Simulation summary

Within rev-vdW-DF2, mitrofanovite Pt3Te4 (R-3m) is found to have an E_form of -0.21 eV atom⁻¹.
SrAuAs (P-6m2) was studied in TM, where its E_form equals -0.86 eV atom⁻¹.
WSeS (C2/m) (C2/m atomic arrangement with 55% mixed pairs) was studied in r2SCAN+D3(BJ), where its E_form equals -0.80 eV atom⁻¹.
Within DFT (r2SCAN), In3AlNAs3 (P3m1) is found to have an E_form of -0.21 eV atom⁻¹.
Within DFT (PBEsol), ordered MgS0.2Te0.8 (Imm2) is found to have an E_form of -0.92 eV atom⁻¹.
Within hybrid DFT (HSE06), SrCuBi (P-6m2) is found to have an E_form of -0.64 eV atom⁻¹.
Ba2TaTiO6 (P4/mmm) was studied in MS-PBEl, where its E_form equals -2.99 eV atom⁻¹.
ScFeC2 (P4/nmm) was studied in mBEEF (remark: doubtful), where its E_form equals -0.29 eV atom⁻¹.
Within HSE06+D3(BJ), C6H2I2N2O (P212121) (remark: doubtful: it includes the strain energy of another functional's geometry) is found to have an E_form of 0.17 eV atom⁻¹.
UNiGa5 (P4/mmm) was studied in DFT-LDA (remark: not the ground state), where its E_form equals -0.32 eV atom⁻¹.
YAuOS (Cmme) was studied in DFT (r2SCAN), where its E_form equals -2.18 eV atom⁻¹.
Within BEEF-vdW, Ga5Al2P4Sb3 (R3m) (remark: doubtful: it includes the strain energy of another functional's geometry) is found to have an E_form of -0.23 eV atom⁻¹.
ordered Zn0.5Hg0.5Se (P-4m2) was studied in DFT (r2SCAN), where its E_form equals -0.52 eV atom⁻¹.
InSb (Cmcm) was studied in PET-MAD-S 1.6 (machine-learned potential), where its E_form equals -0.05 eV atom⁻¹. Experimentally, InSb (F-43m) has a formation enthalpy of -31 kJ/mol (298 K, thermochemical tables).
MnS2 (P6_3mc) was studied in optB88-vdW (remark: doubtful: it includes the strain energy of another functional's geometry), where its E_form equals -0.91 eV atom⁻¹. Experimentally, MnS2 (Pa-3) has a formation enthalpy of -53.5 kcal/mol (298 K).
Within PET-OMAD-S+D3(BJ) (machine-learned potential), Na3InCl6 (R-3) is found to have an E_form of -1.64 eV atom⁻¹.
CaTiPt6 (P4/mmm) was studied in PET-OMat-S (machine-learned potential), where its E_form equals -0.75 eV atom⁻¹.
Cs2CaMn2Te4 (C2/m) was studied in DFT (r2SCAN), where its E_form equals -1.23 eV atom⁻¹.
Ti3Ga2 (P4/mbm) was studied in PET-OMAD-S (machine-learned potential), where its E_form equals -0.45 eV atom⁻¹.
Within DFT (r2SCAN), Hf4RuAg3 (P4/mmm) is found to have an E_form of -0.13 eV atom⁻¹.
MgCdZn2O4 (I-42m) was studied in MACE-MPA-0 (machine-learned potential), where its E_form equals -1.75 eV atom⁻¹.
Cs2Li2RhO4 (Immm) was studied in DFT (PBEsol), where its E_form equals -1.36 eV atom⁻¹.
Within DFT (r2SCAN), Ti2Ru3IrCo2 (Pmm2) (remark: doubtful: the cells may be in different spin or electronic states, so their differences needn't come from the stated change) is found to have an E_form of -0.31 eV atom⁻¹.
Nb3TiSi2Sn2 (P-6m2) was studied in DFT (r2SCAN), where its E_form equals -0.28 eV atom⁻¹.
Sc3Zn4Si2 (P-62m) was studied in hybrid DFT (HSE06), where its E_form equals -0.60 eV atom⁻¹.
Within r2SCAN+D4, MgAgCl3 (R-3) (remark: doubtful: it includes the strain energy of another functional's geometry) is found to have an E_form of -1.57 eV atom⁻¹.
Within DFT-LDA, HgTeSe2 (C2/m) is found to have an E_form of -0.09 eV atom⁻¹.
Ba5Hf4Se13 (I4/mmm) was studied in MACE-MPA-0 (machine-learned potential), where its E_form equals -1.64 eV atom⁻¹.
Within DFT (PBEsol), Ru2CoPt4Al (P4/mmm) (remark: not the ground state) is found to have an E_form of -0.18 eV atom⁻¹.
Al5P2Bi3 (Imm2) was studied in DFT-LDA (remark: doubtful: it includes the strain energy of another functional's geometry), where its E_form equals -0.13 eV atom⁻¹.
Within hybrid DFT (HSE06), BaNi2Si (R3m) is found to have an E_form of -0.34 eV atom⁻¹.
A15 Nb3Te was studied in r2SCAN+rVV10, where its E_form equals -0.24 eV atom⁻¹.